First-principles data

* rock-salt RbCl (space group Fm-3m): r²SCAN+D3 bulk modulus B0 18 GPa; vs expt.: bulk modulus 16 GPa (cubic, polycrystal, 293 K)
* rock-salt europium selenide: optB88-vdW elastic constant C33 127 GPa, elastic constant C44 22.4 GPa, elastic constant C66 22.4 GPa; vs expt.: C44 22.8 GPa (cubic, 77 K)
* YbCd6 (space group I23): r²SCAN0 formation energy from the elements -0.23 eV per atom
* Na₇Co₂O₆ (sodium cobalt oxide) (space group C2/c, #15): vdW-DF-cx formation energy from the elements -1.29 eV per atom
* orthorhombic GeS (space group Pnma): OFR2 calculated minimum vertical gap between the valence and conduction bands 1.20 eV; vs expt.: smallest direct gap 1.7 eV (single crystal, 20 K, photoreflectance)
* full-Heusler Co₂MnGe: AM05 formation energy from the elements -0.27 eV per atom; vs expt.: formation enthalpy -126.4 kJ/mol (powder, 298 K, high-temperature direct synthesis calorimetry)
* CoS₂ (cobalt disulfide) (space group Pa3̄, #205): MS2 Co spin moment 1.00 μB; vs expt.: ordered moment 0.9 μB (pyrite type, for Co, neutron diffraction and NMR)
* chalcopyrite CdGeP2 (space group I-42d): HSEsol static dielectric constant 12.0; vs expt.: static permittivity 12.02 (chalcopyrite)